First-principles data

| Crystal | Space group | Case | lab value | Functional | Remark | Result |
|---|---|---|---|---|---|---|
| InGaAl2O6 (indium gallium aluminum oxide) | R3, #146 | +2.4% biaxial strain in the (0001) plane | - | GW (G0W0@PBE) | - | computed smallest direct gap 4.406 eV |
| intermetallic Be8VZn4 | I4/mmm, #139 | - | - | PBE | - | atomic volume 10.2 Å³ per atom |
| Pb3GeSn2 | Imm2 | +1.5% shear strain between [100] and [010] | - | revTPSS | - | density of electronic states g(E) within roughly 0.2 eV on either side of the Fermi level 0.248 states/eV per atom |
| tungsten(VI) sulfide | P6/mmm, #191 | - | - | PET-MAD-S 1.6 (machine-learned potential) | - | atomic volume 27.1 Å³ per atom |
| yttrium monoaluminate | R32, #155 | -3% uniaxial strain along [0001] | unstrained YAlO3 (P63/mmc): volume 12.34 Å³/atom (diffraction) | PBEsol | - | atomic volume 11.1 Å³ per atom |
| GaAlAs2 (gallium aluminum arsenide) | Cm, #8 | +2% biaxial strain in the (001) plane, other dimensions held | - | LDA | - | orientationally averaged effective hole mass (harmonic average) 0.126 mₑ |
| KLiAu2S2 (potassium lithium gold sulfide) | Amm2, #38 | -0.8% biaxial strain in the (001) plane | - | PBE | - | atomic volume 26.4 Å³ per atom |
| Ge3Si2C3 | Pm, #6 | +2.4% biaxial strain in the (100) plane, other dimensions held | - | LDA | - | density of electronic states g(E) within roughly 0.2 eV on either side of the Fermi level 0.036 states/eV per atom |
| Hf2NbTiO8 (hafnium niobium titanium oxide) | Pmm2, #25 | - | - | LDA | doubtful | density of electronic states g(E) within roughly 0.4 eV on either side of the Fermi level 0.327 states/eV per atom; electron spin polarization in an energy window around EF 30.42 % |
| intermetallic CuCo2Ni | P-6m2, #187 | - | - | PET-OMat-S (machine-learned potential) | - | GH 75.08 GPa; Young's modulus E in the Hill approximation 198.6 GPa; elastic constant C11 308.1 GPa; elastic constant C12 156.6 GPa; elastic constant C13 104.3 GPa; elastic constant C33 330.5 GPa |
| CdN4 | C2/m | - | - | HSEsol | - | computed VBM–CBM gap 0.00 eV |
| Ag2H | P-3m1 | - | - | LDA | without LO-TO splitting | highest Γ-point phonon frequency 473 cm-1 |
| InGa6As7 (indium gallium arsenide) | R3m, #160 | - | - | MACE-MPA-0 (machine-learned potential) | - | atomic volume 24.5 Å³ per atom |
| SbO2F | P4/mmm, #123 | - | - | r2SCAN | - | atomic volume 14.6 Å³ per atom |
| Mo2TiNbN4 (molybdenum titanium niobium nitride) | Pmmm, #47 | - | - | LDA | - | density of electronic states g(E) within roughly 0.2 eV on either side of the Fermi level 0.589 states/eV per atom |
| SnGeN2 | R-3m | - | - | PET-OMat-S (machine-learned potential) | - | E_form 0.49 eV atom⁻¹ |